{"formula": "monoclinic Zr4Hf3N7 (zirconium hafnium nitride)", "sg": "#12", "case": "under biaxial strain of +3% in the (001) plane", "xc": "DFT-r2SCAN", "density of states within about 0.4 eV of the Fermi level [states/eV per atom]": 0.294, "energy relative to the unstrained cell [meV/atom]": 31.71, "mean in-plane stress, positive in tension [GPa]": 14.05}
{"formula": "Co4HfZrSi4", "sg": "Cmmm", "case": "+3.6% shear strain between [010] and [100]", "xc": "revTPSS", "density of states within about 0.2 eV of the Fermi level [states/eV per atom]": 0.470}
{"formula": "orthorhombic F2HfI2", "sg": "#65", "case": "at a pressure of 1 GPa", "xc": "PBE+D3(BJ)", "volume [Å³/atom]": 30}
{"formula": "monoclinic Cr6Fe11C5 (chromium iron carbide)", "sg": "#12", "xc": "DFT-PBE", "net magnetic moment [μB/atom]": 0.1}
{"formula": "rhombohedral Fe-Mn-Ni compound Fe2MnNi2", "sg": "#166", "xc": "DFT-PBEsol", "remark": "doubtful", "volume [Å³/atom]": 10}
{"formula": "orthorhombic MgZn2Se3 (magnesium zinc selenide)", "sg": "#44", "xc": "PBE+D3", "formation energy [eV/atom]": -0.9}
{"formula": "theta-Al2O3", "sg": "C2/m", "case": "-4.5% biaxial strain in the (001) plane, other dimensions held", "xc": "SevenNet-l3i5 (machine-learned potential)", "energy relative to the unstrained cell [meV/atom]": 54.67, "mean in-plane stress, positive in tension [GPa]": -21.22}
{"formula": "β-N4Si3", "case": "under biaxial strain of -0.75% in the (0001) plane", "xc": "PET-MAD-S 1.6 (machine-learned potential)", "energy relative to the unstrained cell [meV/atom]": 1.986, "mean in-plane stress, positive in tension [GPa]": -4.116}
{"formula": "hexagonal LuAuGe (lutetium gold germanide)", "sg": "#186", "experimental value": "volume = 19.68 Å³/atom (diffraction)", "xc": "SCAN", "volume [Å³/atom]": 19}
{"formula": "monoclinic Al4As5Ga3P2", "sg": "#8", "case": "under biaxial strain of -1% in the (010) plane", "xc": "DFT-PBEsol", "calculated smallest direct gap [eV]": 1.542}
{"formula": "rhombohedral Cd4NiSe5 (cadmium nickel selenide)", "sg": "#160", "case": "at a pressure of 2 GPa", "xc": "DFT (LDA)", "volume [Å³/atom]": 24}
{"formula": "tetragonal ReMoO6 (rhenium molybdenum oxide)", "sg": "#123", "case": "at a pressure of 2.5 GPa", "xc": "PBE+U", "density of states within about 0.2 eV of the Fermi level [states/eV per atom]": 0.168}